Computed values

NaH$_{2}$BCO$_{5}$ (space group P2$_{1}$, No. 4) was studied in G0W0 with the Bethe-Salpeter equation (from r2SCAN) (remark: estimated for the indirect exciton, with the direct one at 6.50 eV), where its calculated E$_{g}$^opt (G0W0+BSE) equals 6.26 eV.
Within G0W0 with the Bethe-Salpeter equation (from r2SCAN), F$_{6}$MgSi (space group P312, No. 149) (remark: estimated for the indirect exciton, with the direct one at 11.99 eV) is found to have a calculated E$_{g}$^opt (G0W0+BSE) of 11.82 eV.
KMgBr3 (space group R3m) was studied in G0W0 with the Bethe-Salpeter equation (from r2SCAN) (remark: estimated for the indirect exciton, with the direct one at 5.59 eV), where its calculated E$_{g}$^opt (G0W0+BSE) equals 5.38 eV.
Li6NbPS8 (space group F-43m) was studied in G0W0 with the Bethe-Salpeter equation (from r2SCAN), where its calculated E$_{g}$^opt (G0W0+BSE) equals 3.49 eV, its lowest direct excitonic transition energy from G₀W₀ and the Bethe–Salpeter equation equals 3.49 eV and its calculated exciton binding energy E$_{b}$ accounted for in the optical band gap equals 1.91 eV.
Within G0W0 with the Wannier-Mott model (from r2SCAN), the strontium zinc phosphide SrZn$_{2}$P$_{2}$ (space group P$\bar{3}$m1, No. 164) (remark: with the Wannier-Mott model standing in for that equation, estimated for the indirect exciton, with the direct one at 1.85 eV) is found to have a calculated E$_{g}$^opt (G0W0+BSE) of 1.65 eV. Measurements on it find an optical gap of 1.7 eV (an indirect gap, at an unstated temperature, from a diffuse-reflectance Tauc plot, on a powder).
Within G0W0 with the Bethe-Salpeter equation (from r2SCAN), AlBr$_{2}$LiSe (space group Cc, No. 9) is found to have a calculated E$_{g}$^opt (G0W0+BSE) of 5.07 eV, a lowest direct excitonic transition energy from G₀W₀ and the Bethe–Salpeter equation of 5.07 eV and a calculated exciton binding energy E$_{b}$ accounted for in the optical band gap of 0.73 eV.
MgMoO4 (space group P3121) was studied in G0W0 with the Bethe-Salpeter equation (from r2SCAN), where its calculated E$_{g}$^opt (G0W0+BSE) equals 4.55 eV, its lowest direct excitonic transition energy from G₀W₀ and the Bethe–Salpeter equation equals 4.57 eV and its calculated exciton binding energy E$_{b}$ accounted for in the optical band gap equals 3.34 eV. Experiment gives MgMoO4 (C2/m) an optical gap of 4.97 eV (the energy at which the edge's Urbach tails converge, from 100 to 500 K, by optical absorption, on a single crystal).
Within G0W0 with the Bethe-Salpeter equation (from r2SCAN), antifluorite Na2Se (space group Fm-3m) is found to have a calculated E$_{g}$^opt (G0W0+BSE) of 3.89 eV, a lowest direct excitonic transition energy from G₀W₀ and the Bethe–Salpeter equation of 3.89 eV and a calculated exciton binding energy E$_{b}$ accounted for in the optical band gap of 0.33 eV.
Within G0W0 with the Bethe-Salpeter equation (from r2SCAN), O$_{26}$Sr$_{12}$ (space group P$\bar{1}$, No. 2) is found to have a calculated E$_{g}$^opt (G0W0+BSE) of 0.87 eV, a lowest direct excitonic transition energy from G₀W₀ and the Bethe–Salpeter equation of 0.87 eV and a lowest singlet exciton binding energy based on G0W0 quasiparticle energies of 2.20 eV.
Within G0W0 with the Bethe-Salpeter equation (from r2SCAN), the lithium magnesium zirconium oxide Li$_{2}$MgZrO$_{4}$ (space group I$\bar{4}$m2, No. 119) (remark: estimated for the indirect exciton, with the direct one at 5.34 eV) is found to have a calculated E$_{g}$^opt (G0W0+BSE) of 5.09 eV.
Mg$_{3}$O$_{14}$P$_{2}$Pb$_{3}$Te (space group P321, No. 150) was studied in G0W0 with the Bethe-Salpeter equation (from r2SCAN) (remark: estimated for the indirect exciton, with the direct one at 5.41 eV), where its calculated E$_{g}$^opt (G0W0+BSE) equals 5.20 eV. Measurements on it find a band gap of 4.96 eV (trigonal).
Within G0W0 with the Bethe-Salpeter equation (from r2SCAN), orthorhombic perovskite CaO$_{3}$Ti is found to have a calculated E$_{g}$^opt (G0W0+BSE) of 3.82 eV, a lowest direct excitonic transition energy from G₀W₀ and the Bethe–Salpeter equation of 3.82 eV and a calculated exciton binding energy E$_{b}$ accounted for in the optical band gap of 0.42 eV. In the lab, CaO3Ti (Pnma) shows a band gap of 3.6 eV (approximate).